Computed values

compound	symmetry	case	experiment	method	remark	maximum zone-center phonon frequency (no LO-TO splitting) [cm⁻¹]
Sr2AlO3H	I4mm	at 12 GPa	-	DFT-PBEsol	without LO-TO splitting	1078
IrBr3	C2/m	-	-	r2SCAN+rVV10	without LO-TO splitting	225
LiFeF6	R-3, rhombohedral	+5.4% shear strain between [0001] and [11-20]	-	DFT-PBEsol	without LO-TO splitting	664
NiAl	P6/mmm, hexagonal	-	-	DFT-r2SCAN	without LO-TO splitting	396
In3AuSb4	I-42m, tetragonal	-	-	DFT-PBEsol	without LO-TO splitting	171
Li2Ca2BrCl5	P1	-	-	MACE-MPA-0 (machine-learned potential)	without LO-TO splitting	299
NiGe2	Fm-3m	-	-	DFT-PBEsol	without LO-TO splitting	208
RbBeP	P6_3/mmc, hexagonal	-	-	DFT-r2SCAN	without LO-TO splitting	586
ordered Sr1.5Ca0.5Zn	P4/mmm, tetragonal	-	-	DFT-HSE06	without LO-TO splitting	125
IrPtAl2	Fm-3m, cubic	-	-	DFT-PBEsol	without LO-TO splitting	322
LaPdGaN	P4/nmm, tetragonal	-	-	DFT-HSE06	without LO-TO splitting	579
MgSO4	Pmn21	-	MgSO4 (Pnma): highest zone-centre phonon 1256 cm⁻¹ (powder, Raman spectroscopy)	PET-OMAD-S (machine-learned potential)	without LO-TO splitting	1206
Mo2SSeTe2	R3m	-2.4% biaxial strain in the (0001) plane	-	rVV10	without LO-TO splitting	396
GaAlB3N5	R3m, rhombohedral	at 20 GPa	-	DFT-PBEsol	without LO-TO splitting	1284
ZrRu3B	Pm-3m	-	-	SevenNet-0 (machine-learned potential)	without LO-TO splitting	462
Y2AgCu	P4/mmm, tetragonal	-	-	DFT-PBEsol	without LO-TO splitting	163
Ti3In5	Pmmm, orthorhombic	-	-	DFT-PBEsol	without LO-TO splitting	266
TlAlPAs	R3m	on the lattice of InAlPAs	-	SevenNet-l3i5 (machine-learned potential)	without LO-TO splitting	440
Sc2ZrN2	R-3m, rhombohedral	-	-	PET-MAD-S 1.6 (machine-learned potential)	without LO-TO splitting	477
CuAgCoBr4	I-4, tetragonal	-1.5% uniaxial strain along [110]	-	CHGNet 0.3.0 (machine-learned potential)	without LO-TO splitting	174
ScZrRuCo	P4mm	+2.4% biaxial strain in the (100) plane	-	DFT-HSE06	without LO-TO splitting	299
ordered Si0.5Ge0.5O2	P1, triclinic	at 2 GPa	-	DFT-PBEsol	without LO-TO splitting	1086
ScCdNi4	F-43m, cubic	-	-	DFT-HSE06	without LO-TO splitting	341
Sr2NiP	Amm2, orthorhombic	-	-	SevenNet-0 (machine-learned potential)	without LO-TO splitting	262